Calculated properties

Nb3MoAl2C2 (space group P3m1), (11-20) surface, 7.7 Å film by r2SCAN => work function 3.7 eV
tetragonal FeHf4Pt (space group P4/mcc), Ni at the Fe position, substitution level 1/4 by HSE06 => substitution energy -1.5 eV
Y2CuNi3Ge4 (space group P-4m2) by r2SCAN => density of states within about 0.4 eV of the Fermi level 0.423 states/eV per atom
tetragonal Ge4MnNi4Si2 (space group I-42m) by r2SCAN => volume 14 Å³ per atom
orthorhombic Hf2NbO8Ti (space group Pmm2) by PBEsol => density of states within about 0.4 eV of the Fermi level 0.147 states/eV per atom
trigonal As5Ga6Sb (space group P31m) by PBEsol => formation energy -0.3 eV per atom
monoclinic Ag7Ca3Pd2 (space group C2/m) by r2SCAN => density of states within about 0.4 eV of the Fermi level 0.388 states/eV per atom
LiSeAsS (space group Cm), (010) surface, 10.6 Å film by optB88-vdW (remark: doubtful: it includes the strain energy of another functional's geometry) => surface energy 0.3 J/m²
WRh2Co, (100) film, about 8 Å thick ({0001} on the underlying hexagonal axes) by PBEsol => magnetic moment 0.2 μB per atom
tetragonal AlBInLaRu2 (space group P4mm) by OFR2 => volume 17 Å³ per atom
orthorhombic PtSrZn (space group Pnma) by r²SCAN+SOC => density of states within about 0.4 eV of the Fermi level 0.333 states/eV per atom
trigonal NbTa2 (space group P-3m1) by PET-MAD-S 1.6 (machine-learned potential) => bulk modulus 125 GPa
tetragonal MgPd2Sc3 (space group P4/mmm), (110) surface, film 11.9 angstroms in thickness by r2SCAN => work function 3.6 eV
rhombohedral C2Hf4N5Ti3 (space group R3m), P at the N position (site 2 of 5), x_P = 6.67% by PBEsol => density of states within about 0.4 eV of the Fermi level 0.310 states/eV per atom
tetragonal ClI5K2Mn (space group I4mm) by N12 => largest spin moment on one atom 2.914 μB
Y3CoTe (space group P21/m), (110) surface, 10.4 Å film by HSE06 (remark: doubtful: it includes the strain energy of another functional's geometry) => surface energy 1.1 J/m²
Pd4Ni4Sn3Ge (space group Cm) by MACE-MPA-0 (machine-learned potential) => formation energy -0.3 eV per atom
orthorhombic As2C2Nb5Ti (space group Amm2) by PBEsol+DMFT => largest lasting moment of a d shell in the paramagnet 0.080 μB, largest instantaneous moment of a d shell 1.713 μB, mass enhancement of the quasiparticles 1.094
monoclinic Al3BP4 (space group Cm) by r2SCAN => volume 18 Å³ per atom
monoclinic S2SeZn3 (space group Pm), In at the Zn position (site 4 of 6), substitution level 1/12 by PBEsol => computed widest gap near the Fermi level 1.177 eV, computed gap between filled and empty levels 0.000 eV
tetragonal AsFeK (space group P4/nmm), Cu at the Fe position, substitution level 1/8 by SevenNet-0 (machine-learned potential) => substitution energy -0.7 eV
orthorhombic ordered Cd0.25Zn0.75S (space group Pmn21) by HSE06 => computed smallest direct gap 2.899 eV; vs measured: Cd0.25Zn0.75S (alloy, P63mc): band gap 3.2 eV (film, optical absorption)
Ir2MgSn2, thin film exposing the (10-10) face, around 12 Å in thickness, indices relative to the ordered structure's axes, outermost Ir exchanged for Co by PBEsol => density of states within about 0.2 eV of the Fermi level 0.677 states/eV per atom, spin polarisation near the Fermi level -24.54 %, largest spin moment on one atom 0.993 μB
monoclinic AsSc4Se2Te2 (space group C2/m) by PET-OMAD-S (machine-learned potential) => shear modulus (Hill average) 38.60 GPa, Young's modulus (Hill average) 94.23 GPa, highest zone-centre vibration of the computed cell 246.8 cm⁻¹, energy of mixing from Sc4AsSe4 and Sc4AsTe4 in the I4/m structure 18.34 meV/atom, Poisson's ratio (Hill average) 0.221, longitudinal speed of sound in a polycrystal 4.540 km/s
tetragonal Fe2Na2OSe2 (space group I4/mmm), neutral Se vacancy, 35 atoms per supercell by PBEsol+DMFT => largest lasting moment of a d shell in the paramagnet 3.373 μB, largest instantaneous moment of a d shell 3.445 μB
tetragonal ordered Mg0.25Zn0.75Cu (space group P4/mmm), neutral Cu vacancy, 32 atoms per supercell by r2SCAN => density of states within about 0.4 eV of the Fermi level 0.253 states/eV per atom
Cu2CdSiSe4 (space group Pmn21), Sn substituting for Se (site 2 of 3), 1 in 16 by DD-RSH-CAM => computed widest gap near the Fermi level 0.949 eV, computed gap between filled and empty levels 0.949 eV
tetragonal FMnO3Sr2 (space group P4/nmm) by MACE-MPA-0 (machine-learned potential) (remark: not the ground state) => shear modulus (Hill average) 41.75 GPa, Young's modulus (Hill average) 108.8 GPa, elastic constant C11 151.1 GPa, elastic constant C12 63.58 GPa, elastic constant C13 64.63 GPa, elastic constant C33 143.0 GPa
ilmenite LiNbO3, Pd at the Li position, substitution level 1/8 by PBEsol+DMFT => largest lasting moment of a d shell in the paramagnet 0.870 μB, largest instantaneous moment of a d shell 1.014 μB
tetragonal B2GaMg2Rh5 (space group P4/mbm), In at the Ga position, substitution level 1/4 by PBEsol => density of states within about 0.4 eV of the Fermi level 0.289 states/eV per atom
NbW2Mo2S10 (space group Cm), sheet, 2 layers by r2SCAN => computed band gap 0.0 eV
triclinic Ca2Mn2O2SSe (space group P1), neutral Se vacancy, 32 atoms per supercell by LC-ωPBE => computed widest gap near the Fermi level 6.907 eV, computed gap between filled and empty levels 6.907 eV, net spin moment of the cell 0.000 μB, largest spin moment on one atom 4.150 μB